| Crystal | Space group | Case | Functional | Result | lab value |
|---|---|---|---|---|---|
| double perovskite Sr2GaTaO6 | Fm-3m, No. 225 | under biaxial strain of +3% in the (110) plane | PBE | energy relative to the unstrained cell 21.24 meV/atom; mean in-plane stress, positive in tension 8.497 GPa | - |
| ordered Ge0.125Si0.875C | Pm, No. 6 | - | PET-OMAD-S+D3(BJ) (machine-learned potential) | shear modulus (Hill average) 174.0 GPa; Young's modulus (Hill average) 411.4 GPa; Poisson's ratio (Hill average) 0.182; Vickers hardness (empirical estimate) 26.28 GPa; longitudinal speed of sound in a polycrystal 11.05 km/s; transverse speed of sound in a polycrystal 6.893 km/s | - |
| KBiO2 | R-3m, No. 166 | - | MACE-MPA-0 (machine-learned potential) | volume 18.2 Å³ per atom | KBiO2 (C2/c): volume 18.92 Å³/atom (diffraction) |
| MgSc2SiO6 | P-6m2, No. 187 | under 3 GPa | rSCAN | calculated band gap 2.60 eV | - |
| AgIn | C2/m | -3.6% biaxial strain in the (001) plane, other dimensions held | PBEsol | density of states within about 0.2 eV of the Fermi level 0.292 states/eV per atom; mean Fermi velocity 12.44 10⁵ m/s; energy relative to the unstrained cell 29.81 meV/atom; mean in-plane stress, positive in tension -7.219 GPa | - |
| CaSrZr2O6 | Cmmm, No. 65 | - | r2SCAN | hole mass (harmonic mean over directions) 1.271 m_e | - |
| MgZn5O6 | Cm, No. 8 | - | HSE06@PBE | calculated band gap 2.79 eV | - |
| Zr2TiPdSi4 | Pm | -3.6% biaxial strain in the (001) plane | PBE | volume 16.4 Å³ per atom | - |
| Be3La2P4 | P-6m2 | -0.75% biaxial strain in the (0001) plane | PET-OMAD-S (machine-learned potential) | volume 21.5 Å³ per atom | - |
| InOCl | - | nanosheet | BLYP | electron affinity 5.15 eV | - |
| MoReS4 | P-6m2, No. 187 | keeping the MoReSe4 lattice | LDA | net magnetic moment 0.00 μB per atom | - |
| ZnSnO3 | R3c, No. 161 | under biaxial strain of -2.4% in the (0001) plane | PW91 | hole mass (harmonic mean over directions) 1.781 m_e | - |
| ordered InSe0.75S0.25 | R3m, No. 160 | - | HSE06 | calculated band gap 0.74 eV | - |
| SnGeO4 | Pmn21 | -2% biaxial strain in the (010) plane | rigid-ion Morse (force field) | volume 10.4 Å³ per atom | - |
| ScNi5 | P6/mmm | +2.4% biaxial strain in the (10-10) plane | r2SCAN | density of states within about 0.2 eV of the Fermi level 0.781 states/eV per atom; spin polarisation near the Fermi level -54.63 %; largest spin moment on one atom 0.573 μB | - |
| Cu4In3GaO8 | P2/m | - | MACE-MPA-0 (machine-learned potential) | volume 13.6 Å³ per atom | - |
| InSb | - | - | revPBE | volume 37.0 Å³ per atom | volume 33.85 Å³/atom (diffraction) |
| TaWSi4 | Cmmm, No. 65 | - | PBEsol | volume 13.9 Å³ per atom | - |
| CaGa2SnO6 | R-3, No. 148 | under 3 GPa | PBEsol | density 5.181 g/cm³; mean distance to the nearest neighbour 1.983 Å; mean distance from the Ga site to its 3 nearest neighbours 1.928 Å | - |
| GaAlO3 | R3c, No. 161 | under biaxial strain of -1.6% in the (0001) plane | HSE06@PBE | calculated smallest direct gap 5.609 eV | GaAlO3 (alloy, R-3c): band gap 6.45 eV (film, XPS energy-loss onset) |
| Ba2PbSnO6 | P4/mmm | - | PBEsol | lattice constant a 5.959 Å; lattice constant c 4.213 Å; density 7.732 g/cm³; mean distance to the nearest neighbour 2.255 Å | - |
| KBiZr2O6 | C2/m | - | WC | calculated band gap 3.00 eV | - |
| CoTa2O6 | P42/mnm | - | PBE+U | largest spin moment on one atom 2.730 μB | - |
| WMoS2Se2 | P3m1, No. 156 | (0001)-plane biaxial strain: -3.6%, cell clamped out of plane | HSE06@PBE | calculated band gap 0.83 eV | WMoS2Se2 (alloy, P63/mmc): optical gap 1.74 eV (nanostructure, UV-Vis absorbance) |
| Cu2O | Pn-3m, No. 224 | +1% [111] uniaxial strain | r2SCAN | calculated smallest direct gap 0.807 eV | unstrained Cu2O (Pn-3m): band gap 2.1 eV (direct) |
| Cs3Bi | Fm-3m, No. 225 | - | LDA | volume 44.7 Å³ per atom | - |
| CrPS4 | - | nanosheet | PBE | ionization potential 5.66 eV | - |
| cubic antiperovskite Na3OCl | - | under biaxial strain of +1% in the (001) plane | LDA | density 2.331 g/cm³; mean distance to the nearest neighbour 2.382 Å; shortest distance from Cl to its first shell of neighbours 3.112 Å; longest distance from Cl to its first shell of neighbours 3.133 Å; strain normal to the (001) plane -0.356 % | - |
| Sr3MoCrO7 | I4mm | - | PBE+U | largest spin moment on one atom 2.870 μB | - |
| SrMnAs2O7 | P-1 | - | PBE+U | volume 13.8 Å³ per atom | - |
| PtBiSb | R3, No. 146 | - | r2SCAN | density of states within about 0.4 eV of the Fermi level 0.239 states/eV per atom | - |
| nordenskiöldine (CaB2SnO6) | - | under 12 GPa | GW (G₀W₀@PBE) | calculated band gap 7.04 eV | - |